| formula | space group | method | bulk modulus [GPa] | measured |
|---|---|---|---|---|
| orthorhombic Mg2MnPd6 | Pnma | r²SCAN | 136 | - |
| MnPt5P | P4/mmm | r²SCAN | 227 | - |
| tetragonal InGe2Bi | I-42d | r2SCAN+rVV10 | 49 | - |
| rhombohedral DyCo12B6 | R-3m | r²SCAN | 217 | - |
| tetragonal LaFe2Ge2 | I4/mmm | r²SCAN | 98 | - |
| tetragonal La4Al3O10 | I4/mmm | r2SCAN+rVV10 | 200 | - |
| tetragonal NaAgO | I4/mmm | r2SCAN+rVV10 | 53 | - |
| triclinic Ni2V4O9 | P1 | r2SCAN+U | 204 | - |
| NiBe2 | I4/mmm | r²SCAN | 168 | - |
| Cs4BaI5 | R-3m | r²SCAN | 11 | - |
| tetragonal KCdAs | P4/nmm | r2SCAN+rVV10 | 33 | - |
| ZnCrTi(PO4)3 | R3c | r2SCAN+U | 150 | - |
| lapieite (CuNiSbS3) | - | r2SCAN+rVV10 | 62 | - |
| MgZnSe2 | P-4m2 | r2SCAN+rVV10 | 58 | - |
| monoclinic GaAlSnTe | Cc | r2SCAN+rVV10 | 47 | - |
| tetragonal TaWN | P4/nmm | r2SCAN+rVV10 | 347 | - |
| rhombohedral Zr4TiN5 | R-3m | r²SCAN | 265 | - |
| tetragonal Ca4LaTe5 | I4/mmm | r²SCAN | 44 | - |
| hexagonal SrGaSn | P6_3/mmc | r²SCAN | 43 | - |
| cubic Fe13Si3 | Pm-3m | r²SCAN | 178 | - |
| defect chalcopyrite MnGa2Se4 | - | r²SCAN | 39 | bulk modulus 44 GPa (low-pressure tetragonal phase, high-pressure X-ray diffraction) |
| orthorhombic Sr2EuCu3O7 | Pmmm | r²SCAN | 137 | - |
| hexagonal CaHf3N4 | P6_3/mmc | r²SCAN | 222 | - |
| gamma-brass Au5Cd8 | - | r²SCAN | 95 | - |